Compound & Symmetry & System & experiment & Method & Remark & Result \\
\hline
cubic HfAuAl & F-43m, no. 216 & - & - & PBEsol & - & electron effective mass 0.31 m_0 \\
rhombohedral CsZnSb & R3m, no. 160 & - & - & PET-OMat-S (machine-learned potential) & - & bulk modulus K 19 GPa \\
cubic Li2CaSi & F-43m, no. 216 & - & - & SCAN & - & heat of formation -0.3 eV atom⁻¹ \\
tetragonal CdZn2S2Se & I-4m2, no. 119 & pressure: 2 GPa & - & HSE06 & - & computed bandgap energy 2.5 eV \\
monoclinic ordered Lu2Te1.5S1.5 & Pm, no. 6 & - & - & vdW-DF2 & - & heat of formation -1.7 eV atom⁻¹ \\
Ga2AsSb & P4/nmm & on the lattice of In2AsSb & - & r2SCAN & - & mean NN distance 2.785 Å; average distance from the Ga site to its 6 nearest neighbors 3.033 Å \\
rhombohedral LaFeO3 & R-3c, no. 167 & pressure: 5 GPa & LaFeO3 (Pnma) at ambient pressure: volume 12.14 Å³/atom (275 K, diffraction) & MACE-MPA-0 (machine-learned potential) & - & V/N 12 A^3/atom \\
rhombohedral ordered In0.5Al0.5N & R-3m, no. 166 & +0.8% (11-20) biaxial strain & - & PET-MAD-S 1.6+D3(BJ) (machine-learned potential) & - & V/N 10 A^3/atom \\
rhombohedral Ga3AlN2P2 & R3m, no. 160 & - & - & r2SCAN & without LO-TO splitting & top zone-centre optical mode 694 cm⁻¹ \\
rhombohedral Ag2CaSnCl6 & R3, no. 146 & - & - & PBEsol & - & low-frequency dielectric constant 13 \\
tetragonal ordered PtS0.5Se0.5 & P-4m2, no. 115 & - & - & HSE06 & - & computed lowest direct bandgap 1.481 eV \\
rhombohedral AlBP2 & R3m, no. 160 & +1.2% [1-100]/[0001] shear strain & - & PBEsol & - & strain energy 0.430 meV per atom; shearing stress 0.724 GPa \\
Cd3Zn3S2Se4 & Cm & - & - & r2SCAN & - & unit-cell edge length a 15.22 Å; b-axis length 4.098 Å; lattice parameter c 9.800 Å; ρ 5.147 g/cm³; mean NN distance 2.440 Å; cell angle beta (conventional cell) 105.4 degrees \\
monoclinic Co3Ni2 & C2/m, no. 12 & - & - & HSE06 & doubtful: the cell isn't fully relaxed & density of electronic states g(E) within roughly 0.2 eV on either side of the Fermi level 0.340 states/eV per atom; spin polarization near the Fermi level -39.25 %; largest atomic spin magnetic moment 2.243 Bohr magnetons \\
tetragonal Ba5In & P4/mmm, no. 123 & +1.2% (100) biaxial strain & - & HSE06 & without LO-TO splitting & top zone-centre optical mode 78 cm⁻¹ \\
cubic ordered BaTe0.25S0.75 & Pm-3m, no. 221 & - & - & r2SCAN & - & average lattice thermal conductivity at 300 K 2.978 W/m-K; direction-averaged lattice contribution to the thermal conductivity at 300 K with every element isotopically pure 2.989 W/m-K \\